Computed values

* PtAu2ZrO5 in Pm, no. 6: r²SCAN maximum atomic magnetic moment μ_max 0.13 μ_B, magnetization 0.00 T, absolute value of the spin polarization at EF 24 %, energetic preference for ferromagnetism over the lowest-lying alternative ordering 21 meV per magnetic atom
* Co3Rh4Sb in P4/mmm, no. 123: r²SCAN formation energy per atom -0.1 eV per atom
* AgScO2 in R-3m, no. 166: HSE calculated minimum direct band gap 3.87 eV, calculated energy gap including spin-orbit interaction 2.76 eV [measured: optical gap 3.8 eV (powder, diffuse reflectance)]
* MnSb2Se5 in P-1, no. 2: r2SCAN+rVV10 mean atomic volume 26 Å^3/atom
* V3Fe5Zn2 in P4mm: r²SCAN formation energy per atom -0.1 eV per atom
* Be4NiO5 in Pmn2_1, no. 31: r²SCAN formation energy per atom -2.5 eV per atom
* Cu2VS2 in P6_3/mmc, no. 194: r2SCAN+rVV10 calculated electronic band gap 0.0 eV
* ZrTaN3 in Pnma, (100) surface: r²SCAN surface formation energy 1.7 J m⁻²
* Fe9Ni2Pt5 in P4/mmm, (211) surface: r²SCAN surface formation energy 2.2 J m⁻²
* bixbyite-type Ti2O3: r2SCAN+U density 4.32 g/cm3, energy above the convex hull of competing phases -44 meV/atom [measured: Ti2O3 (hexagonal, R-3c): density 4.6 g/cm³ (theoretical density)]
* Co4Ni in R-3m, no. 166: r²SCAN magnetic moment 1.6 μ_B/atom
* LiGaO2 in Cmc2_1, no. 36, non-spin-polarized: r2SCAN+U mean atomic volume 9 Å^3/atom [measured: LiGaO2 (Pna21): volume 10.75 Å³/atom (diffraction)]
* ZnHfRuO6 in P-42_1m, no. 113: r²SCAN mean atomic volume 12 Å^3/atom
* Be3N2 in R-3c, no. 167: an optimally tuned hybrid (PBE-based) calculated optimally tuned hybrid-functional separation between the lowest direct gap and the fundamental gap 0.00 eV, optimally tuned αSR 27.0 %, ⟨r²⟩ − ⟨r⟩² of the Wannier function used for tuning 1.37 Å²
* Ca2Sb2O7 in Fd-3m, no. 227: r²SCAN formation energy per atom -2.3 eV per atom
* CaTi(BO3)2 in R-3, no. 148: HSE calculated electronic band gap 4.9 eV